Computed values

Calculations on CsCrBr₂Cl (space group Cc) with r2SCAN+U yield a density of 4.06 g/cm³ and an energy above competing phases of 8 meV/atom.
Calculations on Pb₃EuCl₈ (space group R-3m) with r2SCAN+rVV10 yield a mass that the first step gives off as Cl2 of 20.1 %.
Calculations on ZnSb₂O₆ (space group P-31m) with HSE yield a theoretical band gap of 3.58 eV. Experimentally, ZnSb2O6 (P42/mnm) has a band gap of 3.35 eV (powder, UV-vis diffuse reflectance).
Calculations on HoMo₆S₈ (space group R-3) with GGA-PBE yield a volume of 18.2 Å³/atom. In experiments on it, the volume is 17.87 Å³/atom (diffraction).